Compound  Space group  Theory  Remark  Result  expt.
H2 Mn8 Ti7 Zn1  Cmmm, no. 65  r²SCAN  -  bulk modulus 73 GPa  -
ScPt  R-3m  r²SCAN  -  net magnetic moment 0.00 μB per atom  -
Cr2 Ga3 Si1  P4/mmm, no. 123  r²SCAN  -  density 6.02 g/cm³; energy above competing phases 203 meV/atom; cohesive energy 3.31 eV/atom; states at Fermi level 0.41 per eV per atom  -
Fe2 Ga2 Ge3  P-4m2, no. 115  r²SCAN  -  energy above competing phases 66 meV/atom; cohesive energy 3.81 eV/atom; states at Fermi level 0.32 per eV per atom  -
Na1 Nb1 O6 Sr1 V1  I4₁22, no. 98  r²SCAN  -  largest atomic moment 0.98 μB; magnetisation 0.10 T; size of the spin polarisation at Fermi level 100 %; lead of parallel spins over the best other order 6 meV per magnetic atom  -
MnBe4Al  P63mc  r²SCAN  -  shear modulus 133 GPa; Young's modulus 292 GPa  -
MnF₃ (manganese(III) fluoride)  C2/c, no. 15  HSE06+D3  -  theoretical band gap 3.55 eV  -
C14 zirconium dialuminide  P6₃/mmc, no. 194  r²SCAN  -  formation energy -0.61 eV per atom  formation enthalpy -168.9 kJ/mol (C14 Laves, MgZn2 type (hP12), 298 K, solution calorimetry in liquid Al)
Ge1 O6 Sr2 Ti1  I4₁/amd, no. 141  HSE06  -  theoretical band gap 3.93 eV  -
As2 Hg1 Sn1(100) slab  I-42d, no. 122  r²SCAN  perhaps lowered by a distortion  surface energy 0.44 J/m²  -
LaCu3O6  P-1  r²SCAN  -  theoretical band gap 0.23 eV  -
Fe1 Mn1 Si2  P2₁, no. 4  r²SCAN  -  density 6.11 g/cm³; energy above competing phases 37 meV/atom; cohesive energy 4.60 eV/atom; states at Fermi level 0.50 per eV per atom  -
Pd2 Ti1 Zn1  Fm-3m, no. 225  PBEsol  -  theoretical band gap 0.00 eV  -
NbCrPt5  Cm  r²SCAN  -  net magnetic moment 0.00 μB per atom  -
Ac1 Ag1 O1 Se1  P4/nmm, no. 129  r²SCAN  -  net magnetic moment 0.00 μB per atom  -
Ac2SiO5  P21/c  r²SCAN  -  energy to give off solid SiO2 1.67 eV per formula unit of SiO₂  -
O1 Si2 Ti5  C2/m, no. 12  r²SCAN  -  volume 14.0 Å³ per atom  -
CuAl2-type dimolybdenum boride  -  r²SCAN  -  density 9.24 g/cm³; cohesive energy 6.14 eV/atom; states at Fermi level 0.66 per eV per atom  density 9.26 g/cm³ (tetragonal)
Si2Te3  R-3  HSE06  -  theoretical band gap 1.83 eV  Si2Te3 (hexagonal, P-31c): band gap 1.89 eV
NbN₂ (niobium dinitride)  C2/m, no. 12  r²SCAN  -  volume 15.0 Å³ per atom  -
Ba2 Sb2 Te3  R-3m, no. 166  rev-vdW-DF2  without spin-orbit coupling  theoretical band gap 0.00 eV  -
Fe1 Ga6 La2  Fm-3m, no. 225  PBEsol  -  bulk modulus 85 GPa  -
C1 Cr1 Mo1 Ta1  P4/nmm, no. 129  r²SCAN  -  formation energy 0.05 eV per atom  -
Mn2NbO6  P42nm  r2SCAN+U  -  spin polarisation of a current along its best direction 0.00 %; largest altermagnetic splitting 0.00 eV; mean altermagnetic splitting 0.000 eV; lead of the best altermagnetic order over the best other -13.3 meV per magnetic atom  -